At the r2SCAN+rVV10 level, Cs2VTe2Se (space group C2/m) shows a volume of 41.5 Å³/atom. According to r²SCAN, Pd9Al2Te (space group P4/mmm) has a volume of 15.2 Å³/atom. At the r²SCAN level, YCuSi2 (space group P21/m) shows a volume of 16.9 Å³/atom. At the r²SCAN level, SrLaSi3 (space group Cmcm) shows a volume of 23.8 Å³/atom. According to r²SCAN, LaY2Zn4Si4 (space group Immm) has a volume of 19.1 Å³/atom. At the r2SCAN+U level, Fe2Ti3W(PO4)6 (space group P1) shows a volume of 12.5 Å³/atom. According to r²SCAN, Sc7Ni3 (space group P63mc) has a volume of 19.9 Å³/atom. At the r²SCAN level, InCrSeF2 (space group P4/mmm) shows a volume of 17.7 Å³/atom. At the r²SCAN level, La6Ag3Zn (space group P21/m) shows a volume of 29.6 Å³/atom. At the r2SCAN+rVV10 level, Na2Pa2PuSe6 (space group C2/m) shows a volume of 28.5 Å³/atom. According to r²SCAN, MnPd3Au2 (space group Cmmm) has a volume of 15.7 Å³/atom. At the r²SCAN level, Sc8As3NS3 (space group R-3m) shows a volume of 19.3 Å³/atom. At the r²SCAN level, Ti3CS3 (space group P21/m) shows a volume of 15.2 Å³/atom. At the r²SCAN level, Dy2Rh3Ge5 (space group Ibam) shows a volume of 17.6 Å³/atom. As measured, BaS2 (C2/c) has a volume of 29.04 Å³/atom (diffraction). According to r2SCAN+rVV10, BaS2 (space group C2/c) has a volume of 29.2 Å³/atom. According to r²SCAN, HfAsP (space group P4/nmm) has a volume of 17.4 Å³/atom. At the r2SCAN+rVV10 level, RbBiSiTe4 (space group P21/m) shows a volume of 36.2 Å³/atom. According to r²SCAN, TbFeSi (space group P4/nmm) has a volume of 18.2 Å³/atom. At the r2SCAN+rVV10 level, Rb2KAgO2 (space group Pnnm) shows a volume of 23.3 Å³/atom. At the r2SCAN+rVV10 level, Cs2VSe2S (space group C2/m) shows a volume of 35.4 Å³/atom. According to r²SCAN, Cm6ReO12 (space group R-3) has a volume of 14.8 Å³/atom. At the r²SCAN level, Tl2MgF8 (space group C2/m) shows a volume of 13.1 Å³/atom. According to r²SCAN, Cu2ScF8 (space group C2/m) has a volume of 11.8 Å³/atom. According to r²SCAN, CrMnAl2 (space group P4mm) has a volume of 13.8 Å³/atom. According to r²SCAN, Ca2IrZn3 (space group R-3m) has a volume of 18.4 Å³/atom. At the r²SCAN level, Ni5Pt6Zn (space group Cmmm) shows a volume of 13.3 Å³/atom. At the r²SCAN level, CuAuSn (space group I4/mmm) shows a volume of 18.1 Å³/atom. According to r²SCAN, CsIr(SO4)2 (space group C2/m) has a volume of 15.1 Å³/atom. According to r2SCAN+rVV10, CeAsTe (space group I4/mmm) has a volume of 26.5 Å³/atom. At the r²SCAN level, ZrNi2Ga4 (space group Pnma) shows a volume of 14.7 Å³/atom. At the r²SCAN level, Ba6RhPtAg (space group P-31c) shows a volume of 45.6 Å³/atom. According to r²SCAN, CaPd5B2 (space group Immm) has a volume of 14.4 Å³/atom.